Benchmark for UMn2Si2 (I4/mmm)

### Volume
| source | value | notes |
|---|---|---|
| DFT (r2SCAN) | 16.62 Å³/atom | calculated |
| measured | 15.75 Å³/atom | diffraction |